When potassium indium iodide (KIn3I4) [Cmmm, No. 65] is calculated with CAM-B3LYP, the computed band-gap energy is 4.32 eV.
When delafossite CuGaO2 (sheared by +3.38% between the [1-100] and [0001] axes) is calculated with LDA (VWN), the computed band-gap energy is 0.94 eV. In experiments on unstrained CuGaO2 (R-3m), the band gap is 2.55 eV (powder, optical absorption).
When Pt3S4Se6Ti2 [P3m1, No. 156] is calculated with HSE06+D3(BJ), the computed band-gap energy is 0.00 eV.
When MoCu intermetallic [Pmma, No. 51] (in the MoIr lattice) is calculated with WC, the computed band-gap energy is 0.00 eV.
We ran r²SCAN+D3(BJ) on C14H24Ge2 [C2/m, No. 12] and found that its computed band-gap energy is 4.86 eV.
We ran HSE06 on GaKS4Si [I-4, No. 82] (33% unlike-species pairs, I-4 ordering) and found that its computed band-gap energy is 3.74 eV.
We ran HSE06 on C6Si3SnTi2 [P1, No. 1] (remark: doubtful: this method may have relaxed the cell to another structure than the given one) and found that its computed band-gap energy is 0.70 eV.
When In3GaTeSe3 [R3m] (-2.4% uniaxial strain along [11-20], other dimensions held) is calculated with HSE06+D3, the computed band-gap energy is 0.85 eV.